First-principles data

## Cd1 I4 Li1 Na1 in P2/m, #10
LDA results
remark: doubtful
electron band mass: 0.48 m0

## ordered Cs0.5Rb1.5NiO2 in Amm2, #38
r2SCAN+rVV10 results
heat of formation: -1.32 eV atom⁻¹

## LuSc3S4F4 in I4mm, +2.25% biaxial strain in the (110) plane
WC results
computed smallest direct gap: 0.630 eV

## Au1 In1 Sn1 in P63mc, #186
PET-OMAD-S (machine-learned potential) results
shear modulus (VRH average): 12.76 GPa
Young's modulus (Voigt–Reuss–Hill average): 35.87 GPa
energy difference ΔE with respect to the F-43m phase: 45.84 meV per atom
Poisson's ratio (Hill): 0.406
longitudinal sound velocity vl (polycrystalline): 2.829 km/s
polycrystalline shear wave velocity: 1.126 km/s

## Fe1 Ni1 P1 in P-62m, #189
AM05+SOC results
computed energy band gap: 0.00 eV

## rhombohedral germanium(II) telluride, under uniaxial strain of +1% in the [1-100] direction, other dimensions fixed
MN12-SX results
computed energy band gap: 1.32 eV
experiment: unstrained GeTe (R3m): optical gap = 0.5 eV

## chalcopyrite CuGaSe2 in I-42d, at 1 GPa
PBEsol results
softest optical mode frequency at q = 0 (negative if unstable): 61.75 cm⁻¹
average lattice thermal conductivity at 300 K: 10.34 W/(m K)
phonon thermal conductivity perpendicular to the c-axis at 300 K: 10.16 W/(m K)
lattice thermal conductivity κL along c at 300 K: 10.71 W/(m K)
average lattice thermal conductivity of the isotopically pure crystal at 300 K: 10.47 W/(m K)

## ordered Cs0.5K0.5MgSb0.25P0.75 in I4mm, #107
mTASK results
directional harmonic mean hole mass ⟨1/mh*⟩⁻¹: 0.860 m0

## η-AuSn4 in Ccce, #68, uniaxial strain ∥ [100]: +0.8%
r2SCAN results
unit cell dimension a: 6.542 Å
length of lattice vector b: 11.98 Å
c-axis lattice parameter: 6.523 Å
D_calc: 8.726 g cm⁻³
⟨dNN⟩: 2.897 Å
shortest Sn–neighbor distance in the first coordination shell: 2.897 Å
experiment: AuSn4 (Ccce): a = 6.516 Å (298 K, Bond X-ray diffractometry, on the paper's own axes); unstrained AuSn4 (η, PtSn4 type, Aea2): density = 9.2 g/cm³

## As4 Ga2 Sn1 Zn1 in I-42m, #121
HSE06 results
volume: 24.2 Å3/atom

## Cs1 Ir3 Rb2 Se6 in Cm, #8
PBEsol results
heat of formation: -0.61 eV atom⁻¹

## C1 Mg1 Ni1 Rh2 in P4/mmm, #123
HISS results
density of states within about 0.2 eV of the Fermi energy: 0.077 states/eV per atom
shear modulus (VRH average): 107.2 GPa
Young's modulus (Voigt–Reuss–Hill average): 277.6 GPa
elastic stiffness coefficient c11: 421.9 GPa
elastic stiffness coefficient c12: 166.4 GPa
elastic stiffness coefficient c13: 128.3 GPa

## F2 Ir2 S1 Se1 in Pm, #6
r2SCAN+rVV10 results
volume: 16.4 Å3/atom

## Ge1 Na2 Pb1 Se1 Te3 in Cm, #8
HSE06 results
remark: doubtful: it includes the strain energy of another functional's geometry
formation energy referenced to the Cm phases of Na2PbGeSe4 and Na2PbGeTe4: -8.467 meV per atom

## PbFCl-type lanthanum fluoroselenide
r2SCAN results
softest optical mode frequency at q = 0 (negative if unstable): 81.77 cm⁻¹
mean high-frequency relative permittivity: 5.846
zero-frequency electronic refractive index (directional average): 2.418

## Ag1 Ba1 O4 in P-1, #2
LAK results
computed smallest direct gap: 1.324 eV

## Ag3Cd2BiO6 in C2/m, -1% biaxial strain in the (010) plane
r2SCAN results
density of states within about 0.4 eV of the Fermi energy: 0.187 states/eV per atom
E(ε) − E(0): 2.123 meV per atom
mean in-plane stress σ∥ (positive = tensile): -2.167 GPa

## Al2 Pt1 Sr1 Zn1 in I4mm, #107
PET-OMat-S (machine-learned potential) results
softest optical mode frequency at q = 0 (negative if unstable): 89.45 cm⁻¹

## Ag1 Cu1 Ga4 in P4/mmm, #123
PBEsol results
volume: 17.2 Å3/atom

## NbO (niobium(II) oxide) in Pm-3m, #221, uniaxial strain ∥ [111]: +0.5%
LDA results
volume: 12.3 Å3/atom
experiment: unstrained NbO (Pm-3m): volume = 12.44 Å³/atom (diffraction)

## NaMgHgSb in F-43m
PET-OMAD-S (machine-learned potential) results
volume: 23.4 Å3/atom

## Hg1 Mo1 N2 in P63mc, #186
PBEsol results
D_calc: 11.01 g cm⁻³
⟨dNN⟩: 2.098 Å
unit cell dimension a: 2.950 Å
c-axis lattice parameter: 12.99 Å
Hg-site bond length averaged over the 4 nearest neighbours: 2.489 Å

## B1 In1 Ir1 Ni2 in P4/mmm, #123
HSE06 results
density of states within about 0.2 eV of the Fermi energy: 0.362 states/eV per atom

## In2BP3 in I-4m2, +3% uniaxial strain along [001]
r2SCAN results
volume: 20.6 Å3/atom

## F6 Hf1 Hg1 in R-3, #148
PET-MAD-S 1.6 (machine-learned potential) results
remark: doubtful: it relaxed to a cell whose proportions differ from the given one's by over 8%; without LO-TO splitting
highest optical phonon frequency at Γ: 613 cm⁻¹

## Al2 C3 In1 Nb6 in Cm, #8
LDA results
density of states within about 0.4 eV of the Fermi energy: 0.373 states/eV per atom

## zincblende magnesium selenide, +1.2% (001) biaxial strain
PBEsol results
volume: 26.3 Å3/atom

## ordered ScZn2Al0.5Ga1.5 in C222, #21, fixed Y2Zn4AlGa3 cell
r2SCAN results
⟨dNN⟩: 2.573 Å
Sc-site bond length averaged over the 16 nearest neighbours: 3.246 Å

## Ag2 Cl6 Sn1 Sr1 in R3, #146
r2SCAN results
remark: doubtful
directional harmonic mean hole mass ⟨1/mh*⟩⁻¹: 1.634 m0

## TiAg3 in P63/mmc, -1% biaxial strain in the (0001) plane
HSE03 results
remark: doubtful
E(ε) − E(0): 2.123 meV per atom
mean in-plane stress σ∥ (positive = tensile): -1.897 GPa

## wurtzite InAs in P63mc, +1.6% uniaxial strain along [0001], other dimensions held
SCAN0 results
computed energy band gap: 1.16 eV
experiment: InAs (wurtzite, P63mc): band gap = 0.44 eV (nanostructure, 300 K, polarized photocurrent spectroscopy)

## Sc3NiAl5 in P-62m
PBEsol results
softest optical mode frequency at q = 0 (negative if unstable): 159.1 cm⁻¹
phonon resistivity ρph perpendicular to c at T = 300 K: 19.61 uOhm cm
phonon contribution to the c-axis resistivity at 300 K: 23.67 uOhm cm
EPC constant λ: 0.178
electronic MFP λe (T = 300 K): 11.08 nm